Computed values

tetragonal KCsMg₂P₂ (space group P4mm)
functional: DFT (r2SCAN)
volume: 27.6 Å³/atom

ZnSe (space group Fm-3m), +3% biaxial strain in the (001) plane
functional: mBEEF
volume: 19.7 Å³/atom
lab value: unstrained ZnSe (F-43m): volume 22.55 Å³/atom (diffraction)

monoclinic NaLi₂Tl₂Br₅ (space group Cm)
functional: DFT (r2SCAN)
volume: 28.9 Å³/atom

trigonal Cd₃HgZn₂Te₆ (space group P3m1), pressure: 1 GPa
functional: DFT-PBEsol
volume: 31.4 Å³/atom

trigonal NbWGeC₃ (space group P3m1)
functional: PET-MAD-S 1.6 (machine-learned potential)
volume: 13.0 Å³/atom

TaTiCo (space group Ima2)
functional: vdW-DF3-opt2
volume: 14.7 Å³/atom

orthorhombic Sc₆AlN₇ (space group Immm), (001) plane strained biaxially by +1.6%
functional: PET-OMAD-S (machine-learned potential)
volume: 11.0 Å³/atom

LuCu4In (space group F-43m)
functional: rev-vdW-DF2
volume: 15.1 Å³/atom

trigonal ZrNb₂ReS₈ (space group P3m1)
functional: rVV10
volume: 20.4 Å³/atom

3R-MoSSe, pressure: 2 GPa
functional: HSE06+D3(BJ)
volume: 17.1 Å³/atom

orthorhombic HfZrTa₂N₄ (space group Pmm2)
functional: optB88-vdW
volume: 11.3 Å³/atom

SnN (space group P-62m)
functional: hybrid DFT (HSE06)
volume: 14.1 Å³/atom